Calculated properties

compound & space group & case & method & result & experiment \\
\hline
LiTi₂Se₄ & Fd-3m & - & GGA-PBEsol & atomic volume 20.8 Å^3/atom & - \\
ScPb₂BiO₆ & Fm-3m & - & AM05 & wavenumber of the lowest-lying optical phonon at the Brillouin zone centre (negative if imaginary) -193.0 1/cm & - \\
rocksalt magnesium sulphide & Fm-3m & +1.5% isotropic strain within the (111) plane & TASK & calculated E_g 4.93 eV & - \\
InGaAl₂P₄ & R3m & -1.5% strain applied along the [0001] axis & GGA-PBEsol & hole effective mass (harmonic mean over directions) 0.356 m0; strain energy per atom 2.157 meV per atom; uniaxial stress (tension positive) -2.091 GPa & - \\
Pb₃S₂Se & I4/mmm & +1.5% axial strain along [001] at fixed cross-section & GGA-PBEsol & strain energy per atom 2.519 meV per atom; uniaxial stress (tension positive) 1.950 GPa & - \\
SnSSe & C2/m & - & HSE06@PBE & calculated E_g 1.46 eV & SnSSe (alloy, P-3m1): band gap = 1.59 eV (nanostructure, diffuse reflectance) \\
Zr4WC5 & R-3m & +1% biaxial strain in the (0001) plane & vdW-DF-C09 & atomic volume 12.4 Å^3/atom & - \\
Ta₃AlC₂ MAX phase & - & -2.4% isotropic strain within the (10-10) plane & GGA-PBE & atomic volume 12.9 Å^3/atom & unstrained Ta3AlC2 (P63/mmc): volume = 13.32 Å³/atom (293 K, diffraction) \\